DFT results

crystal	symmetry	case	method	remark	result
L12 titanium trialuminide	-	interstitial He atom	r2SCAN meta-GGA	-	binding energy of one added He atom -3.37 eV; volume that one added He atom takes up 8.6 Å³; change of the cell's net moment with one He atom added 0.00 μB
orthorhombic LaNiGa2 (010)	Cmcm	-	RPBE	-	adsorption energy of whole NH3 in RPBE -0.56 eV
calcite CaCO3	R-3c	-	a hybrid's calculation of manganese's light (HSE06 ΔSCF on r2SCAN+U's structure, scaled to measurement)	-	energy of Mn²⁺'s emission 2.05 eV
rhombohedral Ca2HgBr6	R-3	-	rev-vdW-DF2	-	density 4.47 g/cm³; energy above competing phases 19 meV/atom
LaOs2C2	Fddd	-	r2SCAN meta-GGA	-	volume 14.4 Å³/atom
tetragonal Pa2C2BrCl	P4mm	-	BEEF-vdW	-	density 7.55 g/cm³
UAl2Si2	P-3m1	-	r2SCAN meta-GGA	-	density 5.74 g/cm³; cohesive energy 4.62 eV/atom; states at Fermi level 0.516 per eV per atom
trigonal CuScS2 (10-11)	P3m1	-	r2SCAN+rVV10	may be polar	surface energy 0.75 J/m2